trigonal Hg₂SnS₂Te (P3m1, #156) by DFT-r2SCAN -> crystal density 8.107 g/cc, mean nearest-neighbor separation 2.845 angstrom, a-axis length 4.112 angstrom, c-axis length 9.954 angstrom, mean distance d_avg of the 6 nearest atoms from the Hg site 2.885 angstrom
Al2GeS (I-42d), at 4 GPa by B1WC -> calculated energy gap 1.8 eV
r-BN, 6 GPa by non-SCC DFTB+LJ (tight binding) (remark: doubtful) -> orientationally averaged effective hole mass (harmonic average) 0.932 m_0
triclinic CaZrSiGeO₇ (P1, #1), (001) plane strained biaxially by -2.4%, remaining dimensions unchanged by HSEsol -> calculated energy gap 6.5 eV
tetragonal Ta₂Co₂AlP (I-42d, #122) by DFT-r2SCAN -> orientationally averaged effective hole mass (harmonic average) 0.438 m_0
cubic RbKHgTe (F-43m, #216) by DFT (LDA) -> calculated energy gap 1.8 eV
tetragonal Mg₃BN₃ (P4/mmm, #123), (001)-plane biaxial strain: -1% by MACE-MPA-0 (machine-learned potential) -> volume per atom 11 Å³ per atom; vs experiment: unstrained Mg3BN3 (P63/mmc): volume = 12.46 Å³/atom (diffraction)
tetragonal Co₂MnGa (P4/mmm, #123), relaxed from P4/mmm polymorph 1 by DFT-PBEsol -> volume per atom 11 Å³ per atom
monoclinic K₂In₂S₃Te (C2, #5), (010) plane strained biaxially by +2%, remaining dimensions unchanged by DFT-r2SCAN -> calculated energy gap 2.2 eV
trigonal HfZr₂SiC₄ (P3m1, #156), 2.5 GPa by DFT-PBEsol -> orientationally averaged effective hole mass (harmonic average) 1.159 m_0
Zn3STe2 (C222) by DFT-HSE06 -> volume per atom 23 Å³ per atom
LuNb2Al4 (I4/mmm) by PBEsol+SOC -> DOS within ~0.2 eV of EF 0.497 states/eV per atom
orthorhombic LiMgFeO₃ (Imm2, #44) by DFT-PBEsol (remark: doubtful: it relaxed to a cell whose proportions differ from the given one's by over 8%) -> orientationally averaged effective hole mass (harmonic average) 1.539 m_0, maximum site-projected spin moment 3.807 μB
CaTiAs2O8 (C2/m) by DFT-HSE06 -> crystal density 3.796 g/cc, mean nearest-neighbor separation 1.753 angstrom, a-axis length 8.233 angstrom, lattice constant b 5.482 angstrom, c-axis length 7.092 angstrom, β (conventional cell) 90.69 °
DyInSe2 (R-3m) by DFT-PBEsol -> enthalpy of formation -1.3 eV per atom
triclinic C₅H₉NO₆S (P-1, #2), uniaxial strain ∥ [001]: -1.5% by DD-r²SCANH -> calculated smallest direct gap 6.854 eV
triclinic C₁₀H₁₀Br₂CdN₆O₂ (P-1, #2) by rVV10 (remark: without LO-TO splitting) -> top zone-centre optical mode 3417 cm-1
Cs2KTiF6 (Fm-3m), -2.25% biaxial strain in the (111) plane, other dimensions held by DFT-r2SCAN (remark: doubtful: the cells may be in different spin or electronic states, so their differences needn't come from the stated change) -> DOS within ~0.2 eV of EF 0.557 states/eV per atom, strain energy -1.901 meV atom⁻¹
Ag4Au5Cu (P2/m) by EAM (force field) -> volume per atom 16 Å³ per atom
L10 NiPt (P4/mmm, #123) by PBEsol+SOC -> DOS within ~0.2 eV of EF 1.633 states/eV per atom, maximum site-projected spin moment 0.505 μB, maximum absolute m_orb over all atomic sites 0.053 μB; vs experiment: Ni0.5Pt0.5 (alloy, Fm-3m): ordered moment = 0.28 μB (for Ni, magnetic diffuse neutron scattering)
triclinic In₂GaAl₂BAs₆ (P1, #1), 30% unlike-species pairs, Cm ordering by PET-OMAD-S+D3(BJ) (machine-learned potential) -> volume per atom 22 Å³ per atom
BAl3P3As (P3m1) by r²SCAN+D3(BJ) -> enthalpy of formation -0.4 eV per atom
tetragonal Au₂CuSnTe₄ (I-42m, #121) by PET-MAD-S 1.6 (machine-learned potential) -> bulk modulus B0 54 GPa
cubic CdSnBi₂ (Fm-3m, #225), 6 GPa by MS-PBEl -> DOS within ~0.2 eV of EF 0.543 states/eV per atom, average band velocity magnitude at EF 9.396 10⁵ m/s